- Ir2GeSi2 in I4/mmm, +2.25% (001) biaxial strain: revPBE DOS near EF (about ±0.2 eV) 0.468 states/eV per atom
- NbMnB4 in Pmmm, +3% uniaxial strain along [010]: DFT (PBEsol) unit-cell parameter a 3.033 angstrom, cell parameter along the b axis 3.259 angstrom, unit-cell parameter c 5.180 angstrom, ρ_calc 6.197 g/cm^3, mean nearest-neighbor separation 1.927 angstrom, minimum distance from Mn to its nearest neighbors 2.347 angstrom
- PbZnS2 in R-3m: PET-OMat-S (machine-learned potential) volume per atom 21.4 Å^3/atom
- CrI2 in P21, +1.5% biaxial strain in the (010) plane: r²SCAN+D3(BJ) maximum distance from I to its first-shell neighbors 2.762 angstrom, strain along the (010) plane normal -0.917 %
- ScAlN2 in Pna21, under 9 GPa: DFT (PBE) volume per atom 11.4 Å^3/atom
- NbP (niobium phosphide) in P-6m2: PW91 DOS near EF (about ±0.2 eV) 0.266 states/eV per atom
- TaNbW2Si8 in Cmmm, Cmmm atomic arrangement with 50% mixed pairs: LAK (remark: doubtful: it includes the strain energy of another functional's geometry) formation energy from the elements -0.25 eV atom⁻¹
- PtNi3Al4 in Pm, +3% uniaxial strain along [010], other dimensions held: SevenNet-0 (machine-learned potential) strain energy 7.813 meV/atom, uniaxial stress (+ tensile, − compressive) 6.326 GPa
- ZrTiSi2 in Pmm2: DFT (PBE) (remark: doubtful) maximum distance from Ti to its first-shell neighbors 3.061 angstrom
- Hf2CN in P4/mmm: PET-OMat-S (machine-learned potential) second-order elastic constant C44 155.7 GPa
- GeSi2N4 in Cc, under uniaxial strain of +0.5% in the [010] direction: HSE06@PBE calculated electronic band gap 4.67 eV
- B2NP in R3m: WC (remark: doubtful: the gap is so narrow that the bands may be crossed or inverted) calculated electronic band gap 0.12 eV
- IrPtNi6Si8 in Pm, -1.2% (001) biaxial strain: PET-OMat-S (machine-learned potential) volume per atom 12.8 Å^3/atom
- Sc2InGaO6 in P-3m1: MACE-MPA-0+D3(BJ) (machine-learned potential) second-order elastic constant C44 65.58 GPa, VRH Poisson's ratio 0.370, longitudinal sound velocity vl (polycrystalline) 6.551 km s⁻¹, polycrystalline shear wave velocity 2.980 km s⁻¹, θD from elastic constants 432.6 K
- RbLaSi4 in Pmmm: r2SCAN meta-GGA DOS near EF (about ±0.2 eV) 0.294 states/eV per atom
- Co2GeSi in P21, under uniaxial strain of -0.5% in the [001] direction: PET-OMat-S (machine-learned potential) volume per atom 11.6 Å^3/atom
- zincblende indium arsenide, -1.6% (001) biaxial strain: r²SCAN+D3(BJ) volume per atom 27.7 Å^3/atom [experiment: unstrained InAs (F-43m): volume 27.79 Å³/atom (diffraction)]
- In4Se3S in R3m, under 2 GPa: r²SCAN+D3(BJ) calculated electronic band gap 0.73 eV
- CdZn5S3Se3 in P3m1: optB88-vdW calculated minimum vertical band gap 1.029 eV
- WMoS4 in P-6m2, under 2 GPa: PBE+D3(BJ) ΔV/V0 -3.270 %
- PdIn2Zn in Pmm2, same cell size and shape as PdCd2Zn: DFT (PBEsol) mean nearest-neighbor separation 2.769 angstrom, mean distance d_avg of the 12 nearest atoms from the In site 2.888 angstrom
- Cd2Zn2S3Se in P3m1, same cell size and shape as Mg2Zn2S3Se: GLLB-SC CBM effective mass 0.17 m₀
- Au2HgPb in P-6m2, under 0.5 GPa: DFT-LDA DOS near EF (about ±0.4 eV) 0.357 states/eV per atom
- HfC in R3m, +2.4% biaxial strain in the (11-20) plane, other dimensions held: DFT (PBEsol) mean nearest-neighbor separation 2.179 angstrom, minimum distance from C to its nearest neighbors 2.150 angstrom, maximum distance from C to its first-shell neighbors 2.222 angstrom
- RbMnSb in P4/nmm, +3% (001) biaxial strain: TASK (remark: doubtful) reciprocal of the direction-averaged inverse hole effective mass 0.731 m₀
- NiAs-type molybdenum mononitride in P63/mmc: r2SCAN meta-GGA DOS near EF (about ±0.2 eV) 0.443 states/eV per atom, Fermi-surface average of vF 7.305 10⁵ m/s
- CdHgTe2 in P3m1: Stillinger-Weber (force field) polycrystalline shear modulus in the Voigt-Reuss-Hill approximation 17.09 GPa, E_Hill 45.21 GPa, second-order elastic constant C11 66.63 GPa, second-order elastic constant C12 31.95 GPa, second-order elastic constant C13 28.83 GPa, second-order elastic constant C33 69.61 GPa
- Na2TaNbO6 in R3: SevenNet-0 (machine-learned potential) (remark: without LO-TO splitting) maximum zone-center phonon frequency (no LO-TO splitting) 899 cm⁻¹
- Y2Sc3Al2N7 in R3m: DFT (PBEsol) volume per atom 11.2 Å^3/atom
- CsAuBr2Cl in Cm, under 2 GPa: DFT (PBE) volume per atom 31.8 Å^3/atom
- Fe4N in Pm-3m: DFT-LDA magnetic moment 1.51 Bohr magnetons per atom [experiment: saturation moment per atom 1.8 μB (approximate, magnetometer)]
- SiO2 (silica) in Ima2, ε = +1.5% along [100], all other strain components zero: Tersoff (force field) strain energy 1.272 meV/atom, uniaxial stress (+ tensile, − compressive) 1.459 GPa